Computed values

Crystal	Space group	System	Theory	Remark	Result	observed
LuZrTi2P2	I4mm	-0.75% biaxial strain in the (001) plane	r²SCAN	-	electronic density of states near the Fermi level (within about 0.2 eV) 0.647 states/eV per atom; E_strain 1.745 meV/atom; mean biaxial stress (tension positive) -2.250 GPa	-
stannite Cu2CdSnS4	No. 121	+1.2% [001] uniaxial strain	r²SCAN	-	V/N 21.2 Å3/atom	-
tetragonal AgMnCdAlO4	No. 82	-	mBEEF	-	V/N 13.8 Å3/atom	-
hexagonal MgGeS2	No. 186	lattice parameters set to MgSnS2 values	r²SCAN+rVV10	-	mean nearest-neighbour distance 2.498 Å; average of the 3 shortest interatomic distances from the Ge site 2.587 Å	-
trigonal ordered Ge0.5Sn0.5STe	No. 156	-	HSE06+D3(BJ)	-	calculated VBM–CBM gap 0.00 eV	-
orthorhombic Hf2N2Se	No. 71	lattice parameters set to Hf2N2S values	DSH	-	calculated smallest valence-to-conduction band gap at the same k-point 3.057 eV	-
rutile VO2	P42/mnm	+0.75% biaxial strain in the (110) plane	HSE06	-	V/N 9.8 Å3/atom	unstrained VO2 (P42/mnm): volume 9.77 Å³/atom (diffraction)
orthorhombic SrPbHf2O6	No. 44	-	DD-r²SCANH	-	calculated smallest valence-to-conduction band gap at the same k-point 5.514 eV	-
tetragonal WPd2Ag	No. 123	+0.75% biaxial strain parallel to (001)	EAM (force field)	-	E_strain 0.664 meV/atom; mean biaxial stress (tension positive) 0.812 GPa	-
rhombohedral ordered Mg0.5Zn0.5PbTe2	No. 160	-	HSE06	-	V/N 38.2 Å3/atom	-
tetragonal K5AgO2S	No. 123	-	HSE06	doubtful	hole effective mass m_h* harmonically averaged over directions 2.208 m_0	-
tetragonal ordered Ba0.75Ca0.25Se	No. 123	-	r²SCAN	-	cell length a 4.611 Å; lattice constant c 12.94 Å; density 4.633 g/cm³; mean nearest-neighbour distance 3.141 Å	-